Simulation summary

Ga₅IrZr in P4/mmm, (001)-plane biaxial strain: +1% by DFT-r2SCAN -> volume per atom 17.2 A^3/atom
C₇H₁₆F₃NO₃S in P1̄, pressurized to 0.5 GPa by r2SCAN+D3(BJ) -> volume per atom 9.0 A^3/atom; vs measured: C7H16F3NO3S (P-1) at ambient pressure: volume 10.01 Å³/atom (173 K, diffraction)